At the r2SCAN level, YIn₂AlO₆ (R3) shows a unit-cell parameter a of 5.387 Å, a c-axis length of 14.38 Å, a crystal density of 6.085 g/cm^3, an average nearest-neighbor distance of 2.008 Å, a minimum distance from In to its nearest neighbors of 2.109 Å and a distance from In to its farthest first-shell neighbor of 2.298 Å. At the LDA level, GeGa₄Te₇ (P3̄m1) shows a mean atomic volume of 25.7 Å³ per atom. According to r2SCAN+D4, GaAlN2 (P3m1) (+3% biaxial strain in the (0001) plane, other dimensions held) has a calculated minimum direct band gap of 2.917 eV. According to MACE-MPA-0 (machine-learned potential), MgScAlO4 (R3m) has a mean atomic volume of 11.1 Å³ per atom. According to LDA, TiNb₅N₆ (R32) has a calculated E_gap of 0.00 eV. At the PBEsol level, a sheet of WTe2 shows a hole effective mass m_h* harmonically averaged over directions of 0.418 mₑ and an average in-plane Young's modulus Y_2D of 94.12 N/m. At the HSE06@PBE level, a sheet of W₂Se₃Te shows a calculated minimum direct band gap of 2.039 eV. According to SevenNet-0+D3(BJ) (machine-learned potential), MgZnF₄ (P4̄2₁m) has a bulk modulus B_0 of 99 GPa. According to PBE, bcc In (uniaxial [111] strain of +2%) has a unit-cell parameter a of 3.797 Å, a crystal density of 6.972 g/cm^3, an average nearest-neighbor distance of 3.266 Å, a minimum distance from In to its nearest neighbors of 3.266 Å, a distance from In to its farthest first-shell neighbor of 3.352 Å and an average transverse strain of -0.919 %. Experimentally, unstrained In (I4/mmm) has a density of 7.28 g/cm³ (298 K, from structural data). At the PBEsol level, 6H-CdI₂ (P3m1) shows a calculated minimum direct band gap of 2.175 eV. In experiments on CdI2 (P63mc), the smallest direct gap is 3.8 eV (at an unstated temperature, by optical reflectivity, on a single crystal). According to r2SCAN, TiV2 (Fd-3m) (+1.5% uniaxial strain along [111], other dimensions held) has an electronic density of states near the Fermi level (within about 0.2 eV) of 2.754 states/eV per atom, an E(ε) − E(0) of 1.211 meV per atom and a uniaxial stress (tension positive) of 1.794 GPa. At the mBJ level, anatase TiO₂ (I4₁/amd) (uniaxial [001] strain of +2%) shows a calculated E_gap of 3.27 eV. Experiment gives unstrained TiO2 (anatase, I41/amd) a band gap of 3.2 eV (bulk). According to MS2, CoCu₂Al₂ (R3m) has an electronic density of states near the Fermi level (within about 0.2 eV) of 0.511 states/eV per atom, a spin polarization near the Fermi level of -15.40 % and a maximum spin magnetic moment on a single atom of 1.503 μB. At the PBE level, Ti₂TaMoSi₄ (Pmm2) shows a unit-cell parameter a of 3.029 Å, a unit cell dimension b of 8.135 Å, a c-axis length of 4.913 Å, a crystal density of 6.653 g/cm^3, an average nearest-neighbor distance of 2.621 Å and a minimum distance from Ta to its nearest neighbors of 2.675 Å. At the MACE-MPA-0 (machine-learned potential) level, Fe₂PtNi₉ (P4/mmm) shows a second-order elastic constant C44 of 128.0 GPa, a Poisson's ratio (Hill) of 0.301, a longitudinal acoustic velocity (polycrystalline average) of 5.841 km/s, a transverse sound velocity v_t of the polycrystalline aggregate of 3.116 km/s and a Debye temperature Θ_D from the average sound velocity of 458.7 K. At the PBEsol level, Ag₂In₂Bi (P3m1) shows an electronic density of states near the Fermi level (within about 0.2 eV) of 0.386 states/eV per atom. According to PET-OMat-S+D3(BJ) (machine-learned potential), WMoSe₃Te (P3m1) has a mean atomic volume of 20.9 Å³ per atom. At the PBEsol+U level, ZrTiO₄ (Pc) (lattice parameters set to HfZrO₄ values) (remark: doubtful) shows a hole effective mass m_h* harmonically averaged over directions of 2.540 mₑ. According to optB88-vdW, CoAl (Imma) (remark: doubtful) has an electronic density of states near the Fermi level (within about 0.4 eV) of 0.884 states/eV per atom. At the PBEsol level, CoFe (R3̄m) shows an electronic density of states near the Fermi level (within about 0.2 eV) of 1.300 states/eV per atom, a mean Fermi speed of 2.702 10⁵ m/s, a spin polarization near the Fermi level of -27.88 %, a maximum spin magnetic moment on a single atom of 2.312 μB, a direction-averaged Drude plasma frequency of 5.914 eV and an intraband plasma frequency ω_p (E ∥ ab) of 6.057 eV. In the lab, CoFe (Pm-3m) shows an ordered moment of 2.8 μB (for Fe, ordered alloy, approximate, neutron diffraction and magnetization). At the MS2 level, a sheet of MgI2 (+1.6% uniaxial strain in its plane, at right angles to a shortest lattice vector) shows an electron affinity of 2.55 eV. According to PBEsol, MgZn₇O₈ (Cm) (uniaxial [100] strain of +1%) has a m_e* of 0.17 mₑ. At the PET-MAD-S 1.6 (machine-learned potential) level, NiAgIn₃ (P3m1) ((101̄0)-plane biaxial strain: +1%) shows a mean atomic volume of 20.0 Å³ per atom. At the r2SCAN level, LaSc3O6 (P3m1) (on the lattice of LaY3O6) shows a m_e* of 1.12 mₑ.